Computed values

DFT (PBEsol) gives trigonal VMoN2 (space group P-3m1) (+3% biaxial strain parallel to (0001)) a cell parameter a of 2.863 Å, a lattice constant c of 5.366 Å, a crystallographic density D_x of 7.623 g/cc, a mean nearest-neighbour distance of 2.105 Å, a d_min(V–first shell) of 2.081 Å and a longest center-to-vertex distance in the V coordination polyhedron of 2.081 Å.
DFT (PBEsol) predicts that hexagonal Zr2Fe3Ga (space group P6_3/mmc) has a cell parameter a of 4.950 Å, a lattice constant c of 8.055 Å, a crystallographic density D_x of 8.153 g/cc, a mean nearest-neighbour distance of 2.570 Å, a d_min(Fe–first shell) of 2.383 Å and a longest center-to-vertex distance in the Fe coordination polyhedron of 2.894 Å.
DFT (PBEsol) gives trigonal Rb2CuSbCl6 (space group P-3m1) (at 4.5 gigapascals) a cell parameter a of 6.828 Å, a lattice constant c of 5.744 Å, a crystallographic density D_x of 4.074 g/cc, a mean nearest-neighbour distance of 2.679 Å, a d_min(Sb–first shell) of 2.597 Å and a longest center-to-vertex distance in the Sb coordination polyhedron of 2.597 Å.
DFT (PBE) predicts that orthorhombic Na4Fe3ZnAs4 (space group Pmm2) (under uniaxial strain of +1% in the [100] direction) has a cell parameter a of 3.979 Å, a unit-cell edge length b of 7.916 Å, a lattice constant c of 7.265 Å, a crystallographic density D_x of 4.532 g/cc, a mean nearest-neighbour distance of 2.631 Å and a d_min(Fe–first shell) of 2.413 Å.
DFT (PBEsol) predicts that triclinic NaH2As3O9 (space group P-1) (+0.5% biaxial strain parallel to (001)) has a cell parameter a of 7.284 Å, a unit-cell edge length b of 7.599 Å, a lattice constant c of 7.931 Å, a crystallographic density D_x of 3.699 g/cc, a mean nearest-neighbour distance of 1.565 Å and a d_min(O–first shell) of 1.011 Å. Experimentally, NaH2As3O9 (P-1) has a = 7.167, b = 7.575, c = 7.85 Å (diffraction structure determination, on the paper's own axes).
r2SCAN meta-GGA gives orthorhombic In8SeSTe6 (space group Cmm2) a cell parameter a of 7.102 Å, a unit-cell edge length b of 12.04 Å, a lattice constant c of 12.00 Å, a crystallographic density D_x of 5.811 g/cc, a mean nearest-neighbour distance of 2.907 Å and a d_min(Te–first shell) of 2.824 Å.
DFT (PBEsol) gives monoclinic Mn3Co2Ni7 (space group P2/m) (-0.8% biaxial strain parallel to (001)) a cell parameter a of 4.913 Å, a unit-cell edge length b of 3.439 Å, a lattice constant c of 7.817 Å, a crystallographic density D_x of 9.129 g/cc, a mean nearest-neighbour distance of 2.436 Å and a d_min(Mn–first shell) of 2.430 Å.
DFT (PBEsol) predicts that rhombohedral ScGaN2 (space group R-3m) has a cell parameter a of 3.109 Å, a lattice constant c of 14.77 Å, a crystallographic density D_x of 5.750 g/cc and a mean nearest-neighbour distance of 2.163 Å.
r2SCAN meta-GGA predicts that orthorhombic HfTiO4 (space group Pmmm) (under uniaxial strain of -1.2% in the [100] direction) has a cell parameter a of 3.061 Å, a unit-cell edge length b of 6.675 Å, a lattice constant c of 6.711 Å, a crystallographic density D_x of 7.032 g/cc, a mean nearest-neighbour distance of 1.996 Å and a d_min(Ti–first shell) of 1.968 Å. When unstrained HfTiO4 (Pbcn) is measured, the density is 7.21 g/cm³.
PBE+D3(BJ) predicts that Sn2S2SeTe (space group P3m1) has a cell parameter a of 3.794 Å, a lattice constant c of 12.14 Å, a crystallographic density D_x of 5.577 g/cc and a mean nearest-neighbour distance of 2.690 Å.
DFT (PBEsol) gives trigonal Zn8S5Se3 (space group P3m1) a cell parameter a of 3.861 Å, a lattice constant c of 25.27 Å, a crystallographic density D_x of 4.683 g/cc, a mean nearest-neighbour distance of 2.345 Å, a d_min(S–first shell) of 2.313 Å and a longest center-to-vertex distance in the S coordination polyhedron of 2.346 Å.
PBE+U gives rhombohedral Ni2TiVO6 (space group R3) a cell parameter a of 5.067 Å and a lattice constant c of 13.89 Å.
PBE+D3(BJ) gives Ga4TeSe3 (space group P3m1) (+0.5% uniaxial strain along [0001]) a cell parameter a of 3.855 Å, a lattice constant c of 16.04 Å, a crystallographic density D_x of 5.175 g/cc, a mean nearest-neighbour distance of 2.488 Å, a d_min(Ga–first shell) of 2.438 Å and a longest center-to-vertex distance in the Ga coordination polyhedron of 2.621 Å.
DFT (PBE) predicts that triclinic Na4SiO4 (space group P-1) (under uniaxial strain of -2% in the [010] direction) has a cell parameter a of 5.644 Å, a unit-cell edge length b of 5.543 Å, a lattice constant c of 8.597 Å, a crystallographic density D_x of 2.578 g/cc, a mean nearest-neighbour distance of 1.963 Å and a d_min(Na–first shell) of 2.301 Å. When Na4SiO4 (P-1) is measured, a = 5.576 Å (on the paper's own axes). When unstrained Na4SiO4 (P-1) is measured, the density is 2.5 g/cm³.
DFT (PBE) gives orthorhombic Mn3Fe2RuAs3 (space group Amm2) (under uniaxial strain of +0.8% in the [100] direction) a cell parameter a of 3.490 Å, a unit-cell edge length b of 10.97 Å, a lattice constant c of 6.448 Å, a crystallographic density D_x of 8.100 g/cc, a mean nearest-neighbour distance of 2.442 Å and a d_min(Mn–first shell) of 2.509 Å.
rVV10 predicts that W2SeTe3 (space group P3m1) (P3m1 order with 7% unlike pairs) has a cell parameter a of 3.533 Å, a lattice constant c of 13.99 Å, a crystallographic density D_x of 9.105 g/cc and a mean nearest-neighbour distance of 2.708 Å.